DFT results

| formula | symmetry | system | expt. | theory | remark | ω_max(Γ) [cm⁻¹] |
|---|---|---|---|---|---|---|
| 2H-SnS2 | P-3m1 | - | highest zone-centre phonon = 339 cm⁻¹ (single crystal, room-temperature far-infrared reflectivity) | PBE+D3(BJ) | without LO-TO splitting | 333 |
| Ti3CN2 | P-3m1 | ε_biax = +0.5% in the (0001) plane | - | PBE | without LO-TO splitting | 636 |